DFT results

| Compound | Space group | Case | Theory | Result | expt. |
|---|---|---|---|---|---|
| Mg3TaRh4 | R-3m, No. 166 | - | DFT-LDA | density of electronic states g(E) within roughly 0.2 eV on either side of the Fermi level 0.276 states/eV per atom | - |
| Zr2N2S | I4/mmm, No. 139 | - | PET-MAD-S 1.6 (machine-learned potential) | V/N 21 A^3/atom | Zr2N2S (P-3m1): volume = 14.43 Å³/atom (diffraction) |
| ScAlN2 | P-4m2 | -2% biaxial strain in the (001) plane | WC | V/N 12 A^3/atom | - |
| AlGa2PAs2 | I-4m2, No. 119 | +1% uniaxial strain along [100] | DFT (PBEsol) | softest optical mode frequency at q = 0 (negative if unstable) 79.71 cm^-1 | - |
| Ba2ScSnO6 | Fm-3m, No. 225 | - | HISS | calculated E_gap 0.0 eV | - |
| ordered In0.25Ga0.75As | Pmm2, No. 25 | -0.5% biaxial strain in the (010) plane | DFT (PBEsol) | softest optical mode frequency at q = 0 (negative if unstable) 52.88 cm^-1 | - |
| MgScZnPt | P4mm, No. 99 | - | WC+SOC | density of electronic states g(E) within roughly 0.2 eV on either side of the Fermi level 0.526 states/eV per atom | - |
| PdO2 | P63mc, No. 186 | - | HSE06+D3(BJ) | calculated min. direct gap 2.915 eV | - |